{"compound": "rock-salt calcium monoselenide", "space_group": "Fm3̄m, #225", "measured": "bulk modulus 49 GPa (NaCl type, mean cation polyhedral modulus, equals crystal's by symmetry)", "method": "DFT (LDA)", "incompressibility [GPa]": 57}
{"compound": "B2 rhodium aluminide", "space_group": "Pm3̄m, #221", "method": "DFT-PBEsol", "N(E) within ~0.2 eV of E_F [states/eV per atom]": 0.259, "mean Fermi speed [10⁵ m/s]": 5.251, "direction-averaged Drude plasma frequency [eV]": 4.923, "ρ_0λ averaged over transport directions [10⁻¹⁶ Ω m²]": 16.99}
{"compound": "YAg₂B₂C", "space_group": "I4/mmm, #139", "method": "DFT-r2SCAN", "volume per atom [Å³/atom]": 13.7}
{"compound": "thallium bismuth disulfide", "space_group": "R3̄m, #166", "measured": "volume 26.59 Å³/atom (295 K, diffraction)", "method": "PET-OMAD-S (machine-learned potential)", "volume per atom [Å³/atom]": 26.1}
{"compound": "ordered In₀.₂₅Ga₀.₅Al₀.₂₅As", "space_group": "P4̄m2, #115", "method": "PBE+D3", "volume per atom [Å³/atom]": 24.7}
{"compound": "beta-Sn", "space_group": "I41/amd", "system": "+2.4% biaxial strain in the (001) plane", "measured": "unstrained Sn (I41/amd): volume 27.05 Å³/atom (diffraction)", "method": "DFT-r2SCAN", "volume per atom [Å³/atom]": 28.2}
{"compound": "alpha-CsCl", "space_group": "Pm-3m", "measured": "Poisson's ratio 0.265 (CsCl type, 286 K, Hill average from single-crystal constants, ultrasonic pulse), longitudinal speed of sound 2.82 km/s (CsCl type, 286 K, Hill average from single-crystal constants, ultrasonic pulse), transverse speed of sound 1.585 km/s (CsCl structure, polycrystal, derived from elastic constants and density, VRH average), Debye temperature 174 K (CsCl structure, 0 K, calorimetric, low-temperature limit, low-temperature specific heat)", "method": "AM05", "VRH Poisson's ratio": 0.265, "longitudinal acoustic velocity (polycrystalline average) [km s⁻¹]": 2.741, "transverse elastic wave velocity in the polycrystal [km s⁻¹]": 1.550, "θ_D from elastic constants [K]": 156.5}
{"compound": "antifluorite dilithium telluride", "space_group": "Fm3̄m, #225", "system": "uniaxial strain ∥ [111]: -1.2%", "method": "GLLB-SC", "theoretical lowest direct band-gap energy E_dir [eV]": 5.152}
{"compound": "NbW₂CN₂", "space_group": "P6̄m2, #187", "method": "PET-OMat-S (machine-learned potential)", "minimum optical phonon frequency ω_min at the Γ point (imaginary modes negative) [1/cm]": 138.4}
{"compound": "copper scandium oxide", "space_group": "R3̄m, #166", "system": "same cell size and shape as CuGaO₂", "method": "DFT-PBEsol", "elastic stiffness c11 [GPa]": 313.0, "elastic stiffness c12 [GPa]": 152.6, "elastic stiffness c13 [GPa]": 191.2, "elastic stiffness c33 [GPa]": 597.6, "elastic stiffness c44 [GPa]": -3.12}
{"compound": "NaCl-type caesium fluoride", "method": "DFT-PBEsol", "electron effective mass m* [m_0]": 0.40}
{"compound": "hexagonal zinc(II) sulfide", "measured": "ZnS (F-43m): thermal conductivity 27 W/(m K) (m-ZnS grade); ZnS (sphalerite, F-43m): thermal conductivity 26.6 W/(m K); ZnS (wurtzite, P63mc): thermal conductivity 27 W/(m K) (in the basal plane)", "method": "PET-OMAD-S (machine-learned potential)", "isotropic average of the lattice thermal conductivity tensor at room temperature [W/(m·K)]": 42.96, "lattice thermal conductivity κ_⊥ (normal to c) at room temperature [W/(m·K)]": 42.17, "c-axis κ_lat at room temperature [W/(m·K)]": 44.54, "direction-averaged lattice contribution to the thermal conductivity at room temperature with every element isotopically pure [W/(m·K)]": 48.97}
{"compound": "Ti", "space_group": "Fm-3m", "system": "at 8 GPa", "measured": "Ti (P63/mmc) at ambient pressure: electron–phonon coupling constant 0.38 (empirical, from tunnelling, Tc and specific heat)", "method": "DFT-r2SCAN", "electron-phonon coupling constant λ": 1.133, "electronic mean free path ℓ at room temperature [nm]": 1.777}
{"compound": "ordered NbAs₀.₅P₁.₅", "space_group": "Cm, #8", "method": "DFT-PBEsol", "theoretical density [g cm⁻³]": 6.055, "⟨d_NN⟩ [Å]": 2.492, "lattice parameter a [Å]": 8.924, "b lattice parameter [Å]": 3.264, "length of lattice vector c [Å]": 7.584, "conventional unit cell angle β [degrees]": 118.6}
{"compound": "α-magnesium metal", "measured": "a = 3.209, c = 5.211 Å (hcp, 298 K, average of several determinations), density 1.74 g/cm³ (hex)", "method": "DFT-r2SCAN", "lattice parameter a [Å]": 3.182, "length of lattice vector c [Å]": 5.115, "theoretical density [g cm⁻³]": 1.800, "⟨d_NN⟩ [Å]": 3.149, "average distance from Mg to its 12 nearest neighbors [Å]": 3.166}
{"compound": "Sr₂PdO₃", "space_group": "Immm, #71", "measured": "volume 15.10 Å³/atom (diffraction)", "method": "TPSS", "volume per atom [Å³/atom]": 15.3}
{"compound": "Ga2AlNAs2", "space_group": "I-4m2", "system": "-1% biaxial strain in the (001) plane", "method": "PET-OMAD-S+D3(BJ) (machine-learned potential)", "elastic strain energy [meV per atom]": 1.273, "mean in-plane stress (negative in compression) [GPa]": -1.208}
{"compound": "HfZr2N3", "space_group": "P-3m1", "method": "DFT-PBE", "ΔH_f [eV/atom]": -1.74}
{"compound": "Sr₃SnTe₄", "space_group": "Pm3̄m, #221", "method": "DFT (LDA)", "hole conductivity effective mass (directional harmonic mean) [m_0]": 0.072, "polycrystalline shear modulus in the Voigt-Reuss-Hill approximation [GPa]": 22.60, "Hill-averaged Young's modulus [GPa]": 57.30, "largest normal-mode wavenumber at the simulation cell's Brillouin-zone center [1/cm]": 143.7, "VRH Poisson's ratio": 0.267, "longitudinal acoustic velocity (polycrystalline average) [km s⁻¹]": 3.608}
{"compound": "HfRuPdSi₂", "space_group": "I4̄m2, #119", "method": "DFT-PBEsol", "theoretical density [g cm⁻³]": 9.716, "⟨d_NN⟩ [Å]": 2.455, "lattice parameter a [Å]": 3.901, "length of lattice vector c [Å]": 9.931, "average Pd-site bond length (4 nearest neighbors) [Å]": 2.369}
{"compound": "ordered Sn₀.₁₂₅Si₀.₈₇₅", "space_group": "P3m1, #156", "system": "same cell size and shape as GeSi₇", "method": "DFT-r2SCAN", "theoretical electronic band gap [eV]": 0.00}
{"compound": "rock-salt niobium(IV) carbide", "space_group": "Fm3̄m, #225", "measured": "resistivity 51 μΩ cm (cubic)", "method": "DFT-PBEsol", "resistivity ρ at 300 K [μΩ-cm]": 18.0}
{"compound": "cadmium(II) iodide", "space_group": "R3̄m, #166", "measured": "CdI2 (P3m1): volume 35.47 Å³/atom (diffraction)", "method": "PBE+D3(BJ)", "volume per atom [Å³/atom]": 35.6}
{"compound": "L12 Pt₃Sc", "space_group": "Pm3̄m, #221", "measured": "volume 15.50 Å³/atom (diffraction)", "method": "PET-OMAD-S (machine-learned potential)", "volume per atom [Å³/atom]": 15.4}
{"compound": "Nb3Ru2Al", "space_group": "P4/mmm", "method": "PET-OMat-S (machine-learned potential)", "ΔH_f [eV/atom]": -0.19}
{"compound": "silver aluminum oxide", "space_group": "P6₃/mmc, #194", "measured": "AgAlO2 (β, cristobalite type): band gap 2.83 eV", "method": "DFT-PBE", "theoretical electronic band gap [eV]": 1.39}
{"compound": "TaCo₂Al", "space_group": "P4/mmm, #123", "method": "DFT-PBEsol", "θ_D from elastic constants [K]": 436.3}
{"compound": "theta-tantalum mononitride", "space_group": "P6̄m2, #187", "system": "uniaxial strain ∥ [0001]: +3%", "method": "DFT (LDA)", "N(E) within ~0.2 eV of E_F [states/eV per atom]": 0.034, "elastic strain energy [meV per atom]": 22.96, "uniaxial stress (tension positive) [GPa]": 23.21}
{"compound": "Rh4AlZn3", "space_group": "Im-3m", "method": "DFT-PBEsol", "theoretical density [g cm⁻³]": 10.03, "⟨d_NN⟩ [Å]": 2.575, "lattice parameter a [Å]": 5.946, "average distance from Zn to its 8 nearest neighbors [Å]": 2.575, "average distance from Al to its 8 nearest neighbors [Å]": 2.575}
{"compound": "ordered Ge₀.₂₅Si₀.₇₅", "space_group": "P3m1, #156", "method": "DFT-PBEsol", "polycrystalline shear modulus in the Voigt-Reuss-Hill approximation [GPa]": 58.96, "Hill-averaged Young's modulus [GPa]": 144.4, "elastic stiffness c11 [GPa]": 176.9, "elastic stiffness c12 [GPa]": 49.45, "elastic stiffness c13 [GPa]": 33.18}
{"compound": "ordered Ga₀.₅Al₀.₅Sb", "space_group": "I4̄2d, #122", "method": "DFT-PBEsol", "remark": "without LO-TO splitting", "top zone-centre optical mode [1/cm]": 313}
{"compound": "AuSn₃", "space_group": "Pm3̄m, #221", "method": "DFT-PBEsol", "remark": "doubtful", "N(E) within ~0.2 eV of E_F [states/eV per atom]": 0.297, "mean Fermi speed [10⁵ m/s]": 11.10}